We ran DFT-PBEsol on Ge$_{2}$HfN$_{4}$ (space group Pm, no. 6) ((010) in-plane biaxial strain of +4.5%) and found that its theoretical band gap is 1.0 eV. We ran DFT-PBE on K$_{2}$CuClBr$_{2}$ (space group P3m1, no. 156) and found that its volume is 29 Å³ per atom. We ran PET-OMat-S+D3(BJ) (machine-learned potential) on Hg$_{2}$ZnS$_{3}$ (space group I$\bar{4}$m2, no. 119) (remark: without LO-TO splitting) and found that its highest zone-center phonon frequency is 286 cm⁻¹. We ran PET-MAD-S 1.6 (machine-learned potential) on BeNi (space group Pm$\bar{3}$m, no. 221) ((001)-plane biaxial strain: +1.6%, cell clamped out of plane) (remark: without LO-TO splitting) and found that its highest zone-center phonon frequency is 474 cm⁻¹. When BaAl$_{2}$TiO$_{6}$ (space group P4/mmm, no. 123) is calculated with DFT-PBEsol, the hole mass (harmonic mean over directions) is 1.736 m_e. When Pt (platinum) is calculated with DFT-PBE, the elastic constant C44 is 73.30 GPa, the Poisson's ratio (Hill average) is 0.387, the longitudinal speed of sound in a polycrystal is 4.011 km/s, the transverse speed of sound in a polycrystal is 1.722 km/s and the elastic Debye temperature is 231.4 K. Experimentally, it has a C44 of 76.5 GPa (fcc), a Poisson's ratio of 0.39 (fcc, 293 K), a longitudinal speed of sound of 4.131 km/s (298 K, quasi-isotropic), a transverse speed of sound of 1.76 km/s (polycrystal) and a Debye temperature of 240 K (low-temperature value). When Ca3ZnF8 (space group Cmmm) (-1.2% biaxial strain in the (100) plane) is calculated with DFT-PBEsol, the volume is 14 Å³ per atom. We ran DFT-PBEsol on Ba$_{2}$BiNbO$_{6}$ (space group P4/mmm, no. 123) (at 2 GPa) and found that its volume is 15 Å³ per atom. We ran PET-OMAD-S (machine-learned potential) on MgCd2S3 (space group Pmn21) and found that its formation energy is -0.9 eV per atom. When WP (space group P-6m2) (at 2.5 GPa) is calculated with LAK, the density of states within about 0.2 eV of the Fermi level is 0.357 states/eV per atom and the mean Fermi velocity is 7.077 10⁵ m/s. When Hf$_{2}$SnSiO$_{8}$ (space group I$\bar{4}$m2, no. 119) ((001) in-plane biaxial strain of +1.5%) is calculated with DFT-PBE, the volume is 12 Å³ per atom. When ZrSnO$_{4}$ (space group Cmmm, no. 65) is calculated with hybrid DFT (HSE06), the theoretical smallest direct gap is 3.869 eV. We ran DFT-PBE on Ni21In2P6 (space group Fm-3m) and found that its net magnetic moment is 0.0 μB per atom. We ran PET-OMAD-S (machine-learned potential) on AgAlTe$_{2}$ (silver aluminium telluride) (space group I$\bar{4}$2d, no. 122) and found that its volume is 30 Å³ per atom. Experimentally, it has a volume of 29.31 Å³/atom (diffraction). We ran PET-OMat-S (machine-learned potential) on Ti$_{2}$TaVGe$_{2}$Si$_{6}$ (space group C2, no. 5) (under uniaxial strain of -1% in the [010] direction) and found that its volume is 14 Å³ per atom. When GeH$_{2}$ (germanium dihydride) (space group P4$_{3}$2$_{1}$2, no. 96) (+3.38% [100]/[001] shear strain) is calculated with HSE06@PBE, the theoretical band gap is 1.5 eV. We ran PBE+D3(BJ) on VPd$_{2}$Te$_{4}$Se$_{2}$ (space group P3m1, no. 156) and found that its volume is 23 Å³ per atom. We ran PET-MAD-S 1.6 (machine-learned potential) on In2AlN3 (space group P3m1) and found that its formation energy is -0.5 eV per atom. We ran PET-OMat-S+D3(BJ) (machine-learned potential) on YSc2N3 (space group P-3m1) (-2% uniaxial strain along [0001]) and found that its energy relative to the unstrained cell is 5.489 meV/atom and its uniaxial stress, positive in tension is -7.052 GPa. When ordered Cd$_{0.5}$Zn$_{0.5}$Se (space group P3m1, no. 156) is calculated with DFT-PBEsol, the hole mass (harmonic mean over directions) is 0.195 m_e, the shear modulus (Hill average) is 19.66 GPa, the Young's modulus (Hill average) is 52.85 GPa, the elastic constant C11 is 80.92 GPa and the elastic constant C12 is 44.13 GPa. We ran PBE+U on Ca$_{3}$Cr$_{2}$O$_{7}$ (space group Cmc2$_{1}$, no. 36) and found that its largest spin moment on one atom is 2.040 μB. We ran MACE-MPA-0+D3(BJ) (machine-learned potential) on hexagonal tungsten silicide ((0001) in-plane biaxial strain of -4.5%) and found that its energy relative to the unstrained cell is 112.2 meV/atom and its mean in-plane stress, positive in tension is -31.53 GPa. When Sn4GeSi3 (space group R3m) (+1% biaxial strain in the (0001) plane) is calculated with DFT (r2SCAN), the density of states within about 0.2 eV of the Fermi level is 0.125 states/eV per atom. We ran DFT-PBE on Sn2CGe (space group R3m) and found that its volume is 23 Å³ per atom.